Simulation summary

tetragonal IrSc2Mg [#123] | GGA-PBEsol | bulk modulus K 72 GPa
orthorhombic SnZn2Ti2 [#65] | r2SCAN meta-GGA | average volume per atom 17 Å3/atom
NaO3At [R3c] | PET-MAD-S 1.6 (machine-learned potential) | modulus of rigidity (Hill average) 22.37 GPa | Hill Young's modulus E_H 57.69 GPa | elastic stiffness constant C11 80.50 GPa | elastic stiffness constant C12 31.84 GPa | elastic stiffness constant C13 31.55 GPa | elastic stiffness constant C33 62.93 GPa
zincblende MgSe, shear strain of +2.4% between the [001] and [110] directions | TASK | calculated band-gap energy 5.0 eV [experiment: unstrained MgSe (zincblende, F-43m): band gap 4.0 eV]
tetragonal NiCoZrSi2 [#119], -2% [001] uniaxial strain | HSE06 hybrid DFT (remark: without LO-TO splitting) | ω_max(Γ) 507 cm^-1
tetragonal CuSrO2, -0.8% biaxial strain parallel to (001) | r2SCAN meta-GGA | frequency of the lowest Γ-point optical mode (negative values denote imaginary frequencies) 156.6 cm^-1
Cu2In [C2/c], +1.2% biaxial strain in the (010) plane | r2SCAN meta-GGA | maximum first-shell In–neighbour separation r_max 2.942 Å | lattice strain Δd/d_0 of the (010) planes -1.278 %
monoclinic Sn2GeSi6C [#8] | HSE06 hybrid DFT | average volume per atom 21 Å3/atom
Mg2PdAg [Fm-3m] | HSE06 hybrid DFT | calculated band-gap energy 0.0 eV
rhombohedral Sn2HfS3Se3 [#146] | DFT-LDA | calculated E_g (direct) 0.706 eV
orthorhombic AuLaTe2 [#58] | r2SCAN meta-GGA | calculated E_g (direct) 1.821 eV
orthorhombic Ni2Y2Mg [#71], at 1.5 GPa | HSE06 hybrid DFT | frequency of the lowest Γ-point optical mode (negative values denote imaginary frequencies) 119.4 cm^-1
β-GaN, shear strain of +3.6% between the [110] and [001] directions | DFT-LDA | strain energy per atom 7.173 meV per atom | shearing stress 5.780 GPa
monoclinic AlInBeSe2S2 [#5] | r2SCAN meta-GGA | ⟨ε_∞⟩ 5.557 | direction-averaged n(0) 2.357
orthorhombic In3Cu2TiZr2 [#38] | PET-OMat-S (machine-learned potential) | frequency of the lowest Γ-point optical mode (negative values denote imaginary frequencies) 67.67 cm^-1
tetragonal WHfGe2Si2 [#99] | r2SCAN meta-GGA | (ρλ)_c 29.27 10⁻¹⁶ Ω m²
In3AlP3Sb [R3m] | r2SCAN meta-GGA (remark: doubtful) | static dielectric constant 13
tetragonal CuPt2W [#123], +0.75% biaxial strain parallel to (100) | HSE06 hybrid DFT | density of states within about 0.2 eV of the Fermi energy 0.296 states/eV per atom | avg. Fermi velocity v_F 7.644 10⁵ m/s | strain energy per atom 2.401 meV per atom | ⟨σ_∥⟩ (tension positive) 3.517 GPa
CaLaS2 [P4/mmm] | TM | density of states within about 0.2 eV of the Fermi energy 0.304 states/eV per atom | avg. Fermi velocity v_F 7.523 10⁵ m/s
Heusler Fe2MnGe | PBEsol+SOC | magnetic moment 0.8 μB per atom [experiment: Fe2MnGe (alloy, P63/mmc): saturation moment per atom 1.275 μB (10 K, SQUID magnetometry up to 5 T)]
ScAgO2 [P63/mmc], at 12 GPa | PET-OMAD-S (machine-learned potential) | frequency of the lowest Γ-point optical mode (negative values denote imaginary frequencies) -37.88 cm^-1
Cs2Pb2Cl5Br [Amm2] | AM05 | effective mass of electrons 0.31 m₀
tetragonal PdAuCa2 [#123] | optPBE-vdW | frequency of the lowest Γ-point optical mode (negative values denote imaginary frequencies) 39.39 cm^-1
orthorhombic Ca4Ba3O7 [#71] | SevenNet-0 (machine-learned potential) | heat of formation -2.7 eV per atom